Simulation summary

- InV$_{3}$ (P4/mmm, No. 123): HSE06 Debye temperature (elastic) 429.5 K
- CrCs$_{2}$ClBr$_{5}$ (I4mm, No. 107), in the ferromagnetic phase: r2SCAN calculated band-gap energy 0.0 eV
- HfTi3Se8 (C2/m): r2SCAN density of states N(E) averaged over approximately E$_{F}$ ± 0.4 eV 0.195 states/eV per atom
- BiCdBaNa (P4/nmm, No. 129): PBEsol (remark: without LO-TO splitting) highest optical phonon frequency at Γ 137 1/cm
- PbMg$_{5}$SSe$_{5}$ (R3, No. 146): PET-OMAD-S (machine-learned potential) average volume per atom 27 Å3/atom
- Al$_{3}$Ni$_{2}$Ta (P4/mmm, No. 123): MS0 (remark: doubtful: it includes the strain energy of another functional's geometry) formation enthalpy -0.6 eV per atom
- LiCsO$_{8}$BrCl (R3m, No. 160): HSE06 average volume per atom 17 Å3/atom
- Ru$_{2}$LaCP (Cmcm, No. 63): SevenNet-0 (machine-learned potential) formation enthalpy -0.7 eV per atom
- wurtzite ZnS (P63mc): PET-OMat-S (machine-learned potential) stiffness matrix element C44 30.06 GPa, Poisson's ratio (Voigt–Reuss–Hill average) 0.294, longitudinal wave velocity of the polycrystalline aggregate 5.468 km s⁻¹, shear sound speed (polycrystalline) 2.951 km s⁻¹, Debye temperature (elastic) 359.9 K [observed: C44 = 29 GPa (single crystal, ultrasonic), Poisson's ratio = 0.31 (single crystal); ZnS (F-43m): longitudinal speed of sound = 5.4 km/s (from the elastic moduli and density), transverse speed of sound = 2.776 km/s (295 K, Voigt-Reuss-Hill average of measured elastic constants); ZnS (phase not stated): Debye temperature = 309 K (from elastic constants)]
- MgHg3S2Se2 (R3m), -2% biaxial strain in the (0001) plane: WC calculated band-gap energy 0.0 eV
- Ru4NiCu5 (P3m1): PBEsol density of states N(E) averaged over approximately E$_{F}$ ± 0.2 eV 0.961 states/eV per atom
- Cr$_{2}$AgScO$_{8}$ (I$\bar{4}$m2, No. 119), 8 GPa: r2SCAN conduction-band effective mass 1.34 mₑ
- AlB$_{2}$N$_{2}$As (Fmm2, No. 42): r2SCAN+rVV10 average volume per atom 12 Å3/atom
- In2B3AsSb4 (R3m): PBEsol calculated band-gap energy 0.0 eV
- NpB2 (P6/mmm): rMS-RPBEl density of states N(E) averaged over approximately E$_{F}$ ± 0.4 eV 0.983 states/eV per atom, maximum atom-resolved spin moment 1.789 μ_B
- CaTlSbBr$_{6}$ (P312, No. 149): PET-OMAD-S (machine-learned potential) polycrystalline shear modulus in the Voigt-Reuss-Hill approximation 4.92 GPa, VRH-averaged elastic modulus E 13.29 GPa, stiffness matrix element C11 26.67 GPa, stiffness matrix element C12 16.58 GPa, stiffness matrix element C13 10.97 GPa, stiffness matrix element C33 14.46 GPa
- AlCr$_{2}$YO$_{6}$ (R3, No. 146), R3 ordering, 62% unlike pairs: HSE06 (remark: not the ground state) total magnetic moment per atom 0.6 μB per atom
- Ni$_{5}$Ru (Amm2, No. 38): HSE06 total magnetic moment per atom 1.0 μB per atom
- Sn$_{2}$Te (P6$_{3}$/mmc, No. 194): r2SCAN average volume per atom 30 Å3/atom
- Ge$_{2}$H$_{12}$Al$_{2}$N$_{2}$ (P2$_{1}$/c, No. 14): r2SCAN+rVV10 crystal density 1.803 g/cm3, mean nearest-neighbor separation 1.387 Å, cell length a 4.749 Å, b-axis length 7.417 Å, c-axis length 13.09 Å, interaxial angle β in the conventional cell 107.0 degrees
- MoS$_{2}$ (P6$_{3}$mc, No. 186): TPSS calculated band-gap energy 0.0 eV
- MgCaLi$_{2}$F$_{6}$ (R3, No. 146): HSE06 conduction-band effective mass 0.61 mₑ
- CsRbAg6Te4 (C2/m), +1.6% uniaxial strain along [001], other dimensions held: LDA conduction-band effective mass 0.40 mₑ
- Pt$_{2}$Co$_{3}$Mo$_{3}$ (Pmm2, No. 25): MACE-MPA-0 (machine-learned potential) average volume per atom 14 Å3/atom
- CrBaO$_{4}$ (I4$_{1}$/a, No. 88), -1.5% uniaxial deformation along [100]: PBEsol conduction-band effective mass 2.94 mₑ
- In3AlNSb3 (P3m1): HSE06 formation enthalpy 0.1 eV per atom
- NiPt$_{5}$Fe$_{6}$ (Immm, No. 71): PBEsol formation enthalpy -0.2 eV per atom
- Cu$_{3}$CaO$_{4}$ (Cmmm, No. 65), -1.5% uniaxial deformation along [010]: r2SCAN cell length a 5.453 Å, b-axis length 10.67 Å, c-axis length 3.279 Å, crystal density 5.133 g/cm3, mean nearest-neighbor separation 1.981 Å, shortest O–neighbor distance in the first coordination shell 1.907 Å
- Pb$_{6}$Se$_{5}$Te (P$\bar{3}$m1, No. 164): HSE03 calculated minimum vertical band gap 0.745 eV
- UNa$_{4}$O$_{5}$ (I4/m, No. 87), [001] axis strained by +2.25%, remaining dimensions unchanged: r2SCAN (remark: without LO-TO splitting) highest optical phonon frequency at Γ 676 1/cm
- cubic perovskite PbBaO$_{3}$: SevenNet-l3i5 (machine-learned potential) average volume per atom 17 Å3/atom [observed: PbBaO3 (C2/m): volume = 15.47 Å³/atom (diffraction)]
- PtNi$_{3}$V$_{6}$ (Amm2, No. 38), 4 GPa: PBEsol density of states N(E) averaged over approximately E$_{F}$ ± 0.2 eV 0.958 states/eV per atom